First-principles data

DFT (PBEsol) run on PbSnSSe (space group R3m) finished: G_Hill = 32.11 GPa, Young's modulus E in the Hill approximation = 81.12 GPa, elastic stiffness coefficient c11 = 97.75 GPa, elastic stiffness coefficient c12 = 29.33 GPa, elastic stiffness coefficient c13 = 44.41 GPa, elastic stiffness coefficient c33 = 82.30 GPa
DFT (PBEsol) run on W2IrPt (space group Pmm2, No. 25) finished: bulk modulus B0 = 347 GPa
DFT (PBEsol) run on ZrWAl6 (space group P4/mmm) finished: volume per atom = 15.9 A^3/atom
MACE-MPA-0 (machine-learned potential) run on HfNbN (space group P3m1) finished: volume per atom = 14.5 A^3/atom
DFT (r2SCAN) run on Hf2ZrC3 (space group P-3m1) finished: formation energy = -1.11 eV/atom
HSE06@PBE run on SrCd2P2 (space group C2/m, No. 12) finished: calculated bandgap = 1.55 eV; vs expt.: SrCd2P2 (P-3m1): band gap 1.29 eV (a direct gap, at 298 K, by photoluminescence, on a powder)
DFT (r2SCAN) run on Cd2ZnTe3 (space group I-4m2) finished: calculated bandgap = 1.37 eV
MACE-MPA-0 (machine-learned potential) run on TiSiC2 (space group R3m, No. 160), +1.5% biaxial strain in the (0001) plane, other dimensions held finished: elastic strain energy = 6.904 meV per atom, direction-averaged in-plane stress σip (positive for tension) = 5.987 GPa